Computed values

compound; space group; case; functional; theoretical band gap Eg [eV]; measured
GaAl2Sb3; P3m1, trigonal; +2.4% uniaxial strain along [0001], other dimensions held; r²SCAN; 0.7; -
VSnAs2Cl2; P2/m, monoclinic; at 2 GPa; HSEsol; 0.0; -
holmium bismuthide; Fm-3m, cubic; +3% shear strain between [110] and [001]; GGA-PBEsol; 0.0; unstrained HoBi (Fm-3m): band gap = 0 eV (metallic, no gap)
barium titanate; Pm-3m, cubic; on the lattice of SrTiO3; GW (G0W0 from LDA); 3.2; unstrained BaTiO3 (Pm-3m): band gap = 3.41 eV (thermal gap from high-temperature equilibrium conductivity (above 600 C), conductivity minimum vs PO2)